| formula | space group | case | theory | remark | result | observed |
|---|---|---|---|---|---|---|
| CsAg₂I₃ | Immm | - | SevenNet-0+D3(BJ) (machine-learned potential) | - | bulk modulus 21 GPa | - |
| PtCd5 | P-62m | on the lattice of PtAg5 | DFT (PBEsol) | - | bulk resistivity at room temperature 4.2 μΩ·cm | - |
| NaLi2BiI6 | R3 | - | DFT (r2SCAN) | - | mean atomic volume 36.1 Å³ per atom | - |
| LaZrC | Pmmn | - | DFT (r2SCAN) | - | electronic DOS in a window of about ±0.2 eV centered on the Fermi energy 0.817 states/eV per atom; direction-averaged ρλ 17.78 10⁻¹⁶ Ω m² | - |
| CaAg₂Te₂ | P3̄m1 | - | r2SCANh | - | theoretical minimum vertical band gap 1.967 eV | - |
| Hf2PdSi2 | Immm | - | hybrid DFT (HSE06) | - | mean atomic volume 16.5 Å³ per atom | - |
| molybdenum diboride | P6₃/mmc | - | PET-OMat-S (machine-learned potential) | - | bulk modulus 308 GPa | MoB2 (R-3m): bulk modulus 314 GPa (powder, synchrotron XRD in diamond anvil cell to 24.1 GPa) |
| nickel digermanide | Pnnm | - | WC | - | theoretical band-gap energy 0.00 eV | - |
| Sc₂InAl₂N₅ | R3̄m | at 4 GPa | DFT (PBEsol) | without LO-TO splitting | ω_max(Γ) 724 cm^-1 | - |
| Na₂YCuI₅Br | P1 | - | DFT (r2SCAN) | doubtful | m_e* 1.47 m₀ | - |
| Y₄Al₃GaO₁₂ | P1̄ | - | DFT (PBEsol) | - | bulk modulus 201 GPa | - |
| AgCuPS4 | I-4 | -4.5% biaxial strain in the (001) plane | PET-OMAD-S (machine-learned potential) | - | elastic strain energy 2.178 meV atom⁻¹; mean biaxial stress (tension positive) -0.210 GPa | - |
| VAu | P4/nmm | at 4 GPa | DFT (r2SCAN) | - | cell length a 3.174 Å; lattice parameter c 6.020 Å; calculated density 13.58 g/cm^3; mean nearest-neighbour distance 2.652 Å; minimum first-shell distance around V 2.614 Å; maximum first-shell bond length around vanadium 2.823 Å | - |
| Rb₂SrSnS₄ | I4̄2m | - | SevenNet-0+D3(BJ) (machine-learned potential) | - | lowest zone-center optical phonon frequency (negative if imaginary) 54.07 cm^-1 | - |
| Li2CdSn | F-43m | - | DFT (PBEsol) | - | mean atomic volume 18.9 Å³ per atom | - |
| TaRuNiZn | F4̄3m | - | HISS | without LO-TO splitting | ω_max(Γ) 217 cm^-1 | - |
| Ba3SiSeS3O | R3m | - | AK13 | - | m_e* 0.79 m₀ | - |
| Co₂GeS₄ | I4̄2m | - | r2SCAN+rVV10 | - | formation energy -0.54 eV/atom | - |
| post-perovskite calcium stannate | - | +2% uniaxial strain along [100], other dimensions held | r2SCAN+D3(BJ)-ATM | - | theoretical band-gap energy 3.14 eV | unstrained CaSnO3 (Pnma): optical gap 4.44 eV (at an unstated temperature) |
| AgScGeS₄ | I4̄ | on the lattice of AgAlGeS4 | PET-OMAD-S (machine-learned potential) | without LO-TO splitting | ω_max(Γ) 390 cm^-1 | - |
| Mo2Ag2Cu | I4mm | - | MACE-MPA-0 (machine-learned potential) | without LO-TO splitting | ω_max(Γ) 194 cm^-1 | - |
| ordered CaAs₀.₂₅P₂.₇₅ | P1 | - | DFT (PBEsol) | doubtful | static dielectric constant ε_0 22.0 | - |
| SnSi4 | I-4m2 | - | GFN1-xTB (tight binding) | without LO-TO splitting | ω_max(Γ) 456 cm^-1 | - |
| Cu₂ZnSiS₂Te₂ | C2 | - | hybrid DFT (HSE06) | - | theoretical band-gap energy 1.80 eV | - |
| NbZn | P2₁/m | on the lattice of MoZn | DFT (PBEsol) | - | electronic DOS in a window of about ±0.2 eV centered on the Fermi energy 0.622 states/eV per atom; Drude ħω_p (rms average over x, y and z) 4.884 eV; direction-averaged ρλ 10.42 10⁻¹⁶ Ω m² | - |
| lead metatantalate | P4/mmm | +2.25% uniaxial strain along [001], other dimensions held | DFT (r2SCAN) | - | mean nearest-neighbour distance 2.074 Å; minimum first-shell distance around Pb 2.786 Å; maximum first-shell bond length around lead 2.790 Å | - |
| Cs₂SiCl₄Br₂ | I4/mmm | - | MS-PBEl | - | formation energy -1.46 eV/atom | - |
| Ni₄AlGe₃ | Im3̄m | - | mBEEF | - | mean atomic volume 12.0 Å³ per atom | - |
| MoAu₂Ag | P4/mmm | - | DFT (PBEsol) | - | calculated density 15.24 g/cm^3; mean nearest-neighbour distance 2.793 Å; cell length a 2.793 Å; lattice parameter c 8.346 Å; average distance from the Au site to its 12 nearest neighbors 2.847 Å | - |
| trigonal selenium | - | -0.75% biaxial strain in the (10-10) plane | r2SCAN+D3(BJ) | - | lowest zone-center optical phonon frequency (negative if imaginary) 107.1 cm^-1 | - |
| CaZr₂TeO₈ | Cmmm | -3% biaxial strain in the (001) plane | r2SCAN+rVV10 | - | elastic strain energy 24.34 meV atom⁻¹; mean biaxial stress (tension positive) -10.48 GPa | - |
| Ti₂PtS₄Se₂ | P3m1 | - | HSE06+D3(BJ) | - | c44 24.14 GPa; VRH Poisson's ratio 0.220 | - |